## TiRhP (F-43m)
WC results
directional harmonic mean hole mass ⟨1/mh*⟩⁻¹: 0.603 mₑ

## Cd3Al3Sb3SO2 (Cm)
HSE results
density of states N(E) averaged over approximately EF ± 0.4 eV: 0.085 states/eV per atom
ΔH_mix relative to CdAlSbS (R3m) and CdAlSbO (R3m): 5.274 meV atom⁻¹

## In7AlAs8 (F-43m)
HSE results
calculated smallest direct gap: 0.695 eV

## LiSrZnF6 (P312)
HSE results
remark: without LO-TO splitting
highest optical phonon frequency at Γ: 448 cm^-1

## chromium dioxide (R3m)
rVV10 results
V/N: 9.8 Å³ per atom
expt.: CrO2 (P42/mnm): volume 9.50 Å³/atom (diffraction)

## Ga2Al4N5P (P3m1), +0.75% equibiaxial strain in (11-20)
PET-OMat-S (machine-learned potential) results
min. optical phonon freq. at Γ (imag. as negative): 72.83 cm^-1

## cadmium diphosphide (P63/mmc)
MACE-MPA-0 (machine-learned potential) results
remark: doubtful: it relaxed to a cell whose proportions differ from the given one's by over 8%
min. optical phonon freq. at Γ (imag. as negative): 17.40 cm^-1

## ordered Cd2PtIn0.5Al0.5 (P-6m2)
PET-OMAD-S (machine-learned potential) results
Hill shear modulus: 38.14 GPa
isotropic Young's modulus in the Voigt–Reuss–Hill (VRH) scheme: 102.6 GPa
C11: 174.8 GPa
C12: 106.1 GPa
C13: 64.41 GPa
C33: 174.6 GPa

## CdLuAsS (R3m)
HSE results
V/N: 29.0 Å³ per atom

## ScGaAl2N4 (Cmmm)
PET-OMat-S (machine-learned potential) results
Hill shear modulus: 138.5 GPa
isotropic Young's modulus in the Voigt–Reuss–Hill (VRH) scheme: 345.6 GPa
ν (Hill average): 0.248
longitudinal wave velocity of the polycrystalline aggregate: 9.231 km/s
transverse acoustic velocity vT in polycrystalline form: 5.346 km/s
Debye temperature from elastic constants: 830.5 K

## Sr2ZnO2Cl2 (I4/mmm)
optB86b-vdW results
remark: doubtful: it includes the strain energy of another functional's geometry
heat of formation: -2.52 eV per atom

## Sn2NiF6 (P-3)
r2SCAN+rVV10 results
min. optical phonon freq. at Γ (imag. as negative): 71.29 cm^-1

## calcium telluride (P63/mmc)
r²SCAN results
largest normal-mode wavenumber at the simulation cell's Brillouin-zone center: 177.0 cm^-1

## ordered Mg0.5Hg0.5Se0.25Te0.75 (P-4m2)
HSE results
calculated smallest direct gap: 1.253 eV

## ordered Mg0.2Zn0.8 (I4/m)
BLYP results
calculated VBM–CBM gap: 0.00 eV

## Ba3SnS4 (Pmm2)
PET-OMAD-S (machine-learned potential) results
bulk modulus K: 42 GPa

## Pd4Zn3Al (I4/mmm)
PET-OMat-S (machine-learned potential) results
min. optical phonon freq. at Γ (imag. as negative): 81.91 cm^-1

## lithium oxide (P42/mnm), +3% equibiaxial strain in (001)
GGA-PBEsol results
unit-cell parameter a: 4.417 Å
lattice parameter c: 3.031 Å
density: 1.678 g cm⁻³
average nearest-neighbor distance ⟨dNN⟩: 1.919 Å
min. O–1NN distance: 1.919 Å
longest O–X distance (X = first-shell neighbor): 1.945 Å
expt.: unstrained Li2O (Fm-3m): density 2.012 g/cm³ (given as specific gravity)

## RbKNaP (P63mc)
HSE results
density: 2.284 g cm⁻³
average nearest-neighbor distance ⟨dNN⟩: 3.255 Å
unit-cell parameter a: 5.249 Å
lattice parameter c: 10.88 Å
⟨dNN⟩ (P site, 3-fold coordination): 3.031 Å

## Sr3Ca3Pt3Ag2Au (C2)
r²SCAN results
density of states N(E) averaged over approximately EF ± 0.4 eV: 0.383 states/eV per atom
largest normal-mode wavenumber at the simulation cell's Brillouin-zone center: 183.3 cm^-1
ΔH_mix relative to SrCaPtAu (Amm2) and SrCaPtAg (Amm2): -0.972 meV atom⁻¹

## ordered HfS0.5Se0.5Te (Imm2)
GGA-PBEsol results
density of states N(E) averaged over approximately EF ± 0.2 eV: 0.205 states/eV per atom

## Ga7P4As3 (R3m), in the Al7P4As3 lattice
HSE results
calculated VBM–CBM gap: 1.92 eV

## HfNb5Pd2 (Immm), -1% equibiaxial strain in (100)
GGA-PBEsol results
min. optical phonon freq. at Γ (imag. as negative): 72.62 cm^-1

## SrCu2Ge (R-3m)
SCAN results
V/N: 20.0 Å³ per atom